DFT results

MnTe (manganese telluride) in F-43m / r²SCANh / calculated bandgap: 2.84 eV [observed: MnTe (zincblende, F-43m): band gap = 3.2 eV (film, metastable, MBE-grown)]
Tl₂CN₂ (thallium carbodiimide) in P-1 / G0W0 with spin-orbit coupling / calculated bandgap: 2.54 eV
In₃AsP₂ in Cc / G0W0 with spin-orbit coupling / calculated bandgap: 0.99 eV
LiSrRhF₆ in P312 / r2SCAN meta-GGA / calculated bandgap: 2.76 eV
BaLaF₅ in P2₁/m / G0W0 with spin-orbit coupling / calculated bandgap: 11.44 eV
NH₄Fe(SO₄)₂ in R3 / r²SCAN+U+rVV10 / calculated bandgap: 2.63 eV
SrHfO3 in R-3c / r²SCAN0 / calculated bandgap: 6.96 eV [observed: SrHfO3 (cubic perovskite, Pm-3m): band gap = 6.1 eV]
Zr₂AlSi in Amm2 / r2SCAN meta-GGA / calculated bandgap: 0.00 eV
Ba₆N₃H₂Br in P-3m1 / HSE06 hybrid DFT / calculated bandgap: 2.00 eV
PH₄Br (phosphonium bromide) in P4/nmm / HSE06 hybrid DFT / calculated bandgap: 5.31 eV
beta-La2WO6 in P212121 / HSE06 hybrid DFT / calculated bandgap: 4.77 eV
CaInF₅ in C2/c / G0W0 with spin-orbit coupling / calculated bandgap: 8.71 eV
KZnAs in P6₃/mmc / HSE06 hybrid DFT / calculated bandgap: 1.16 eV
PbSnO4 in I-4m2 / r2SCAN meta-GGA / calculated bandgap: 0.62 eV
PbTiO₄ in I4₁md / r²SCANh / calculated bandgap: 2.45 eV
Bi₂TeS₂ in R3m / HSE06 hybrid DFT / calculated bandgap: 1.15 eV
BaAg₂Se₂ in C2/m / r²SCAN+rVV10 / calculated bandgap: 0.99 eV
Tl₂Te₃ (dithallium tritelluride) in C2/c / GW (G0W0@HSE06) / calculated bandgap: 1.19 eV [observed: band gap = 0.68 eV]
Y₃GaO₆ in Cmc2₁ / evGW0 / calculated bandgap: 6.27 eV [observed: band gap = 5.49 eV (powder, UV-visible absorption)]
BaW₂TeO₉ in P2₁ / HSE06 hybrid DFT / calculated bandgap: 4.61 eV
Gd₃YO₆ in Ia-3 / r2SCAN meta-GGA / calculated bandgap: 4.11 eV
ErCu₄Hg in F-43m / r2SCAN meta-GGA (remark: 4f levels left out) / calculated bandgap: 0.00 eV
MgHgSe₂ in Pmn2₁ / GW (G0W0@HSE06) / calculated bandgap: 1.76 eV
Au₂GeSeS₂ in Cmc2₁ / HSE06 hybrid DFT / calculated bandgap: 1.76 eV
olivine-type CaYGaO₄ / HSE06 hybrid DFT / calculated bandgap: 5.37 eV
ThSe₂Br₂ in P-1 / HSE06 hybrid DFT / calculated bandgap: 2.81 eV
Cs₂TeO₄ (cesium tellurate) in Pnma / HSE06 hybrid DFT / calculated bandgap: 4.92 eV
Cd₅TeS₄ in I-4m2 / HSE06 hybrid DFT / calculated bandgap: 1.33 eV [observed: CdS0.8Te0.2 (alloy, wurtzite, P63mc): optical gap = 2.0 eV (film, direct allowed transition, optical transmission)]
Ca2BeN2 in I4/mmm / HSE06 hybrid DFT / calculated bandgap: 2.00 eV
K₂ZnSiTe₄ in I-42m / evGW0 / calculated bandgap: 2.41 eV
Y₂O₂Te (yttrium oxytelluride) in P-3m1 / r2SCAN meta-GGA / calculated bandgap: 1.07 eV
PbZrO₄ in I4₁/a / r2SCAN meta-GGA / calculated bandgap: 2.02 eV